- hexagonal Li3Sb in P63/mmc: PET-MAD-S 1.6 (machine-learned potential) V/N 19.6 Å³ per atom [experimental value: volume 19.88 Å³/atom (diffraction)]
- Ti$_{2}$LaKO$_{6}$ in #123, +3% axial strain in the [100] direction: PET-OMat-S (machine-learned potential) V/N 12.4 Å³ per atom
- WRuTiN$_{3}$ in #6: PBEsol V/N 9.9 Å³ per atom
- Y (yttrium) in #194, at 6 GPa: SCAN V/N 29.4 Å³ per atom